Calculated properties

r2SCAN+rVV10 run on BiSb3Te6 in R3m (remark: without LO-TO splitting) finished: highest-frequency Γ mode without LO–TO splitting = 171 cm⁻¹
GGA-PBEsol run on CdIrF6 in R-3 (remark: without LO-TO splitting) finished: highest-frequency Γ mode without LO–TO splitting = 613 cm⁻¹
PET-MAD-S 1.6 (machine-learned potential) run on Ag3Rb2FrSb2 in R-3m (remark: without LO-TO splitting) finished: highest-frequency Γ mode without LO–TO splitting = 194 cm⁻¹
BEEF-vdW run on Pb2Sn2SSe3 in Pmm2, +1.5% uniaxial strain along [010] (remark: without LO-TO splitting) finished: highest-frequency Γ mode without LO–TO splitting = 188 cm⁻¹
GGA-PBEsol run on Au4CaSb2 in R-3m (remark: without LO-TO splitting) finished: highest-frequency Γ mode without LO–TO splitting = 164 cm⁻¹
GGA-PBEsol run on ScAlN2 in R-3m (remark: without LO-TO splitting) finished: highest-frequency Γ mode without LO–TO splitting = 681 cm⁻¹
HSE run on Ga3GdO6 in R3, +2.4% uniaxial strain along [0001] (remark: without LO-TO splitting) finished: highest-frequency Γ mode without LO–TO splitting = 687 cm⁻¹
r2SCAN+rVV10 run on ZnCuPd2 in P4mm (remark: doubtful: it relaxed to a cell whose proportions differ from the given one's by over 8%; without LO-TO splitting) finished: highest-frequency Γ mode without LO–TO splitting = 222 cm⁻¹
rVV10 run on Mo2ReSe2Te4 in P-6m2 (remark: without LO-TO splitting) finished: highest-frequency Γ mode without LO–TO splitting = 274 cm⁻¹
r²SCAN run on Ga4InP2As3 in R3m (remark: without LO-TO splitting) finished: highest-frequency Γ mode without LO–TO splitting = 374 cm⁻¹
r²SCAN run on ordered Ge0.3Si0.7 in R3m, -0.75% biaxial strain in the (0001) plane (remark: without LO-TO splitting) finished: highest-frequency Γ mode without LO–TO splitting = 507 cm⁻¹ [expt.: Ge0.3Si0.7 (alloy, Fd-3m): highest zone-centre phonon = 499 cm⁻¹ (film, Raman)]
r²SCAN run on BaAu2Ga2 in I4/mmm (remark: without LO-TO splitting) finished: highest-frequency Γ mode without LO–TO splitting = 162 cm⁻¹